L10 FePd [P4/mmm], at 7.5 GPa
functional: PBEsol
magnetic moment per atom: 1.6 Bohr magnetons per atom
observed: FePd (alloy, Fm-3m) at ambient pressure: saturation moment per atom = 1.685 μB (magnetic induction)

L12 PdFe<sub>3</sub> [Pm-3m, #221], spins ferromagnetic
functional: r2SCAN+rVV10
magnetic moment per atom: 2.3 Bohr magnetons per atom

trigonal TaCrN<sub>2</sub> [P-3m1, #164], on the lattice of TaMoN2
functional: r2SCAN
magnetic moment per atom: 0.7 Bohr magnetons per atom

tetragonal Sc<sub>2</sub>V<sub>2</sub>CoCu [P4/mmm, #123]
functional: PBEsol
magnetic moment per atom: 0.1 Bohr magnetons per atom

VO<sub>2</sub>(R), +2.4% uniaxial strain along [001]
functional: r2SCAN
magnetic moment per atom: 0.3 Bohr magnetons per atom

orthorhombic Pb<sub>2</sub>CaFeO<sub>4</sub> [Pmmm, #47]
functional: r2SCAN
magnetic moment per atom: 0.5 Bohr magnetons per atom

WVS2Te2 [P3m1]
functional: LDA
magnetic moment per atom: 0.1 Bohr magnetons per atom

trigonal CoCu<sub>2</sub> [P-3m1, #164], on the lattice of PtCu2
functional: r2SCAN
magnetic moment per atom: 0.7 Bohr magnetons per atom

orthorhombic Y<sub>3</sub>Co<sub>2</sub>Ge<sub>2</sub> [Pbcm, #57]
functional: PBE
magnetic moment per atom: 0.0 Bohr magnetons per atom

tetragonal PbFe<sub>2</sub>SnO<sub>6</sub> [P4/mmm, #123], at 1.5 GPa
functional: r2SCAN
magnetic moment per atom: 0.7 Bohr magnetons per atom

orthorhombic NaFeTlO<sub>3</sub> [Fddd, #70]
functional: PBE+U
magnetic moment per atom: 0.0 Bohr magnetons per atom

orthorhombic CrTi<sub>2</sub>TaC<sub>4</sub> [Cmmm, #65]
functional: PBE
magnetic moment per atom: 0.0 Bohr magnetons per atom